DFT results

[r2SCAN] Mg2CdZn2O5 (#8), neutral zinc monovacancy (VZn) (site 1 of 2), supercell size: 30 atoms: mean outward shift of the defect site's first shell of neighbours = 0.259 Å, largest shift of a host atom = 0.289 Å
[PBE] ThCr2Si2-type BaFe2As2(101) surface, thickness t = 11.3 Å (remark: doubtful): work function = 4.10 eV; vs experiment: BaFe2As2 (122-type iron arsenide, I4/mmm): work function = 1.8 eV ((001) face, photoemission spectroscopy)
[PBE] Ag2O3(010) surface (#43), thickness t = 9.7 Å: surface energy = 0.98 J/m2
[optB86b-vdW] orthorhombic PdGe(010) surface, thickness t = 3.5 Å: work function = 4.90 eV
[PBEsol] Pd2Ni3, film, in (100) orientation,, ≈7-Å-thick layer, film plane {211} in the underlying cubic frame, outermost Pd exchanged for Pt: density of states within about 0.2 eV of the Fermi level = 1.741 states/eV per atom, spin polarisation near the Fermi level = -73.75 %, largest spin moment on one atom = 0.865 μB
[HSE06] ScIn2Ga3Al6P12 (#1) (remark: doubtful: it includes the strain energy of another functional's geometry): energy of mixing from InGaAl2P4 and ScGaAl2P4 in the Pm structure = -0.156 meV/atom
[PBEsol] HfGe2SiO8 (Pm): calculated band gap = 1.81 eV
[WC] GeHfO4 (Cmmm), (100) surface, 6.6 Å film (remark: doubtful: it includes the strain energy of another functional's geometry): surface energy = 0.83 J/m2
[PBEsol] In2AlAs3 (#156): lattice constant a = 4.207 Å, lattice constant c = 10.31 Å, density = 5.060 g/cm³, mean distance to the nearest neighbour = 2.541 Å, shortest distance between two atoms = 2.450 Å
[PBEsol] ZrTiO4 (P21212), (010) surface, 5.1 Å film (remark: doubtful: it includes the strain energy of another functional's geometry): surface energy = 1.13 J/m2
[PBE+D3(BJ)] Cs2SiAsP (#46) (remark: doubtful: it includes the strain energy of another functional's geometry): energy of formation = -0.46 eV/atom
[revPBE] WSeTe, neutral tungsten monovacancy (VW) in a sheet, supercell size: 36 atoms (remark: doubtful: the moment doesn't fit the electron count, so bands are partly filled on this k-mesh): net spin moment of the cell = 2.5 μB, largest spin moment on one atom = 0.291 μB
[WC] AgTeSe2 (I4/mmm) (remark: doubtful: it includes the strain energy of another functional's geometry): energy of mixing from AgTe3 and AgSe3 in the Im-3m structure = -14.14 meV/atom
[MS2] NbMo2(10-10) surface (#164), thickness t = 13.1 Å (remark: doubtful: the cells may differ in a second way, such as a distortion that only some of them made, so their differences needn't come from the stated change): density of states within about 0.2 eV of the Fermi level = 0.888 states/eV per atom
[r2SCAN] AgCu2(10-10) surface (#164), thickness t = 9.3 Å: surface energy = 1.20 J/m2
[SCAN] BeCd2SSe2(010) surface (#44), thickness t = 12.3 Å (remark: doubtful: it includes the strain energy of another functional's geometry): surface energy = 0.42 J/m2
[PBEsol] zinc-blende SiGe(110) surface, hydrogen-terminated film, 3.9 Å thick: surface energy relative to the bulk and H2 molecules = 0.228 J/m²
[PBEsol] PdPtTe2Se2 (#156), selenium-site sulfur (SSe) (next to 3 Pt), 12.5% S-doped: density of states within about 0.4 eV of the Fermi level = 0.389 states/eV per atom
[PBEsol] Ga2AlN3 (#36), aluminum-site lead (PbAl), substituted fraction x = 1/4: calculated widest gap near the Fermi level = 1.361 eV, calculated gap between filled and empty levels = 0.000 eV; vs experiment: Ga2AlN3 (alloy, P63mc): band gap = 4.09 eV (film, photoluminescence peak)
[PBE] vacancy-ordered double perovskite Rb2TiCl6: energy of formation = -1.87 eV/atom; vs experiment: formation enthalpy = -1767 kJ/mol
[LDA] TaNbCN (#156), niobium-site zirconium (ZrNb), 25% Zr-doped: density of states within about 0.4 eV of the Fermi level = 0.385 states/eV per atom
[PBEsol] NiBi2SnO6 (#146), neutral bismuth monovacancy (VBi) (site 1 of 2), supercell size: 30 atoms: mean outward shift of the defect site's first shell of neighbours = 0.324 Å, largest shift of a host atom = 0.690 Å
[PET-OMat-S (machine-learned potential)] PdNiGe2 (#31): shear modulus (Hill average) = 43.23 GPa, Young's modulus (Hill average) = 116.0 GPa, Poisson's ratio (Hill average) = 0.341, longitudinal speed of sound in a polycrystal = 4.605 km/s, transverse speed of sound in a polycrystal = 2.260 km/s, elastic Debye temperature = 304.9 K
[MACE-MPA-0+D3(BJ) (machine-learned potential)] YCl3 (#12), two-dimensional crystal, 2-layer: cleavage energy = 0.15 J/m2